formula	space group	case	method	remark	result	experiment
Mo2SSe3	P3m1	-1.5% biaxial strain in the (0001) plane	SevenNet-0+D3(BJ) (machine-learned potential)	-	volume 19.0 Å³/atom	-
Ba2SnTiO6	P4/mmm	-	DFT-PBEsol	-	volume 13.4 Å³/atom	-
orthorhombic HfZrV2Si2Ge2	Pmm2	uniaxially strained by -2.25% along [001]	DFT-PBEsol	-	lattice constant a 3.956 Å; lattice constant b 13.72 Å; lattice constant c 4.648 Å; density 7.542 g/cm³; mean distance to the nearest neighbour 2.633 Å; shortest distance from Zr to its first shell of neighbours 2.696 Å	-
stannite Cu2CdSnSe4	I-42m	-	MACE-MPA-0 (machine-learned potential)	-	energy of formation -0.38 eV/atom	-
hexagonal WSeTe	P6_3mc	under biaxial strain of -2.25% in the (0001) plane, other dimensions fixed	hybrid DFT (HSE06)	-	calculated smallest direct gap 1.766 eV	-
rhombohedral perovskite potassium metaniobate	-	-	DFT-PBEsol	-	volume 12.8 Å³/atom	KNbO3 (P4mm): volume = 12.98 Å³/atom (diffraction)
rock-salt PbSe	Fm-3m	-2% uniaxial strain along [111]	GW (G0W0@PBE)	-	calculated band gap 0.41 eV	unstrained PbSe (halite, Fm-3m): band gap = 0.26 eV (298 K)
FeI2 (iron diiodide)	-	ultrathin sheet, +2% uniaxial strain along the shortest lattice vector, other dimensions fixed	DFT-PBEsol	-	calculated band gap 0.00 eV	-
orthorhombic Co2Ru3Al5	Cmmm	-	PET-OMat-S (machine-learned potential)	-	volume 12.8 Å³/atom	-
Cu3Au-type NiPt3	-	biaxially strained by -2.4% in the (110) plane	DFT-PBE	-	density 18.74 g/cm³; mean distance to the nearest neighbour 2.674 Å; shortest distance from Pt to its first shell of neighbours 2.674 Å; longest distance from Pt to its first shell of neighbours 2.822 Å	-
cubic rubidium nickel trifluoride	Pm-3m	-	RPBE	-	bulk modulus 69 GPa	-
monoclinic SnSiO4	Cc	uniaxially strained by +1.2% along [010]	DFT-PBEsol	doubtful	hole mass (harmonic mean over directions) 4.070 m_e	-
cubic Sc3BSn	Pm-3m	uniaxially strained by -2% along [111]	DFT (LDA)	-	energy relative to the unstrained cell 3.855 meV/atom; uniaxial stress, positive in tension -3.319 GPa	-
triclinic Mg4Sn2SiGeN8	P1	-	RPBE	doubtful: it includes the strain energy of another functional's geometry	energy of formation -0.37 eV/atom	-
Pd2In3	P-3m1	-	DFT-PBEsol	-	lattice constant a 4.519 Å; lattice constant c 5.527 Å; density 9.466 g/cm³; mean distance to the nearest neighbour 2.736 Å	a = 4.537, c = 5.508 Å
monoclinic zirconium(IV) oxide	P2_1/c	-	DFT-PBE	-	calculated smallest direct gap 3.695 eV	smallest direct gap = 5.3 eV (monoclinic, electron energy loss spectroscopy)
tetragonal HgInGaTe4	I-4	biaxially strained by +2.25% in the (001) plane	PET-OMAD-S (machine-learned potential)	-	lowest optical phonon at the zone centre (negative if imaginary) 38.58 cm⁻¹	-
Nb2Ge3C5	R3m	on the lattice of Nb2Si3C5	DFT-PBEsol	-	density of states within about 0.2 eV of the Fermi level 0.358 states/eV per atom	-
orthorhombic W2MoSi6	C222	biaxially strained by +2% in the (001) plane	DFT-PBE	-	volume 14.0 Å³/atom	-
CaCuSi	P-62m	-	DFT-PBE	-	density 3.905 g/cm³; mean distance to the nearest neighbour 2.737 Å; lattice constant a 6.695 Å; lattice constant c 4.329 Å; mean distance from the Ca site to its 15 nearest neighbours 3.193 Å	-
monoclinic NbTi3Si3Ge	Pm	uniaxially strained by +1% along [100]	PET-OMAD-S (machine-learned potential)	-	volume 14.9 Å³/atom	-
orthorhombic Mn7NiCr4O16	C222	-	DFT (r2SCAN)	-	net moment 0.11 μB/atom	-
rock-salt RbBr	Fm-3m	-	DFT (r2SCAN)	without LO-TO splitting	top optical phonon 88 cm-1	RbBr (Fm-3m): highest zone-centre phonon = 88 cm⁻¹ (film, far-infrared transmission)
litharge (plumbous oxide)	-	-	rev-vdW-DF2	without LO-TO splitting	top optical phonon 396 cm-1	-
tetragonal CuS (copper(II) sulphide)	P4_2/mmc	uniaxially strained by -1% along [110]	DFT-PBE	-	lattice constant a 3.499 Å; lattice constant c 6.001 Å; density 4.323 g/cm³; mean distance to the nearest neighbour 2.305 Å; shortest distance from Cu to its first shell of neighbours 2.305 Å; longest distance from Cu to its first shell of neighbours 2.305 Å	unstrained CuS (covellite, P63/mmc): density = 4.6 g/cm³
tetragonal Pb2HfTiO6	P4/mmm	-	SevenNet-l3i5 (machine-learned potential)	without LO-TO splitting	top optical phonon 722 cm-1	-
monoclinic HfSn2GeO8	Pm	-	r²SCAN+rVV10	-	lowest optical phonon at the zone centre (negative if imaginary) 43.61 cm⁻¹	-
trigonal Pd3AgCuIn	P3m1	-	DFT-PBE	-	density of states within about 0.2 eV of the Fermi level 0.371 states/eV per atom	-
alpha-gallium mononitride	-	-	DFT (LDA)	-	calculated band gap 1.71 eV	band gap = 3.44 eV (direct)
Pt6GeSi2	P31m	at 6 GPa	DFT-PBEsol	-	lattice constant a 6.570 Å; lattice constant c 3.451 Å; density 16.72 g/cm³; mean distance to the nearest neighbour 2.425 Å; shortest distance from Pt to its first shell of neighbours 2.353 Å; longest distance from Pt to its first shell of neighbours 2.850 Å	-
cubic GaAl3N4	P-43m	under biaxial strain of -3% in the (001) plane, other dimensions fixed	MACE-MPA-0 (machine-learned potential)	-	energy relative to the unstrained cell 27.89 meV/atom; mean in-plane stress, positive in tension -14.55 GPa	-
trigonal InAlAsBi	P3m1	-	MACE-MPA-0 (machine-learned potential)	-	energy of formation -0.05 eV/atom	-